Computed values

Compound, Symmetry, Case, lab value, Method, Remark, Result
CaSiF6 (calcium hexafluorosilicate), R-3, -, CaSiF6 (tetragonal): formation enthalpy -2824 kJ/mol (298.15 K), r2SCAN, -, formation energy -3.8 eV/atom
fourfold vacancy beside La in HfO2 at Δμ(O) = −4.5 eV, -, -, -, "r2SCAN (Freysoldt)", Fermi level 2 eV below the conduction edge, formation energy 3.23 eV
KZnP, P63/mmc, "gap: HSE06, wavelength: 589, thickness: 500", -, "r2SCAN with independent particles and HSE06's gap, where absorption reaches 1 per μm", -, photon energy at which absorption reaches 1 per μm 1.72 eV
"crystal of GaN with magnesium doping of 10^17.4 per cm³, thermally annealed at 1100 °C following 1100 °C growth at anion share 1 under hydrogen at 10^0 bar", -, -, -, HSE (33% exact exchange), "hydrogen from H2 or its compound with the anion, whichever gives it the lower chemical potential", acceptor level 0.461 eV
BiCdO2Cl, P21/m, -, -, DD-r2SCANH with spin-orbit coupling, -, excess of the least direct gap over the band gap by DD-r2SCANH 0.13 eV
GaAlSeS2, P-3m1, (0001) surface, -, band alignment in G0W0 (on r2SCAN's bands), -, ionisation energy by G0W0 8.41 eV; electron affinity by G0W0 at the most stable face 5.46 eV
HgInGaS4, I-4, (100) surface, -, r2SCAN, -, semilocal ionisation energy 7.09 eV; semilocal electron affinity 5.31 eV
SrMgHfO4, Pmc21, -, -, r2SCAN, -, density 6.81 g/cm³; cohesive energy 6.36 eV/atom
cubic Laves phase LaPt2, -, -, -, PBEsol, -, magnetic moment 0.0 μB/atom
Na2UAs2, P-3m1, -, -, r2SCAN, the magnetic order is undecided, magnetic moment 0.0 μB/atom
LiBiOCl2, P4/nmm, (001) surface, -, "HSE06, with the vacuum from r2SCAN+rVV10", -, ionisation energy by HSE06 7.97 eV; electron affinity by HSE06 at the most stable face 4.26 eV
PdSn7F32, P4/mmm, -, -, optB86b-vdW, -, formation energy -2.3 eV/atom
NbRuBi, I4/mmm, -, -, r2SCAN+rVV10, the magnetic order is undecided, largest atomic moment 0.58 μB; magnetisation 0.00 T; size of the spin polarisation at Fermi level 0.0 %; lead of parallel spins over the best other order -1.9 meV per magnetic atom
TiSiSe, Pnma, -, -, r2SCAN+rVV10, -, volume 16 Å³/atom
TiVS4, C2/m, -, -, r2SCAN+rVV10, the magnetic order is undecided, largest atomic moment 1.07 μB; magnetisation 0.11 T; size of the spin polarisation at Fermi level 83 %; lead of parallel spins over the best other order 2 meV per magnetic atom
Pd6P, P4/mmm, -, Pd6P (P21/c): volume 14.72 Å³/atom (diffraction), r2SCAN, -, volume 15 Å³/atom
InOI (indium oxyiodide), Pmmn, start: r²SCAN, -, G0W0@r2SCAN, -, least direct gap by G0W0 from r2SCAN 3.05 eV; excess of the least direct gap over the band gap by G0W0 from r2SCAN 0.22 eV
−1.5%-strained (111)-oriented diamond with hydrogen surface termination, -, -, -, r2SCAN, -, ionisation potential 3.22 eV; electron affinity -1.18 eV
NaAcS2, I41/amd, -, -, PBEsol, -, density 4.83 g/cm³
"Si: the Si(001) surface with 2 Sn and 1 H added, structure ffece4", -, -, -, PBEsol, -, energy from the start -0.19 eV
SrSn2Br6, C2/m, -, -, r2SCAN, -, "hole mass in the heaviest direction 11.24 mₑ; holes' distance to the next band at their edge 0.42 eV; electrons' least distance to the next band, among the states near their edge 0.54 eV; holes' least distance to the next band, among the states near their edge 0.00 eV; distance from the electrons' edge to the other spin's 0.00 eV; distance from the holes' edge to the other spin's 0.00 eV"
Ca2HfZrSb2, P-4m2, -, -, r2SCAN+rVV10, -, bulk modulus 68 GPa; shear modulus 40 GPa; Young's modulus 101 GPa
Tl2TiTeO6, R3, -, -, r2SCAN+rVV10, -, formation energy -1.8 eV/atom
Na4TiO4, P-1, -, -, r2SCAN, -, volume 14 Å³/atom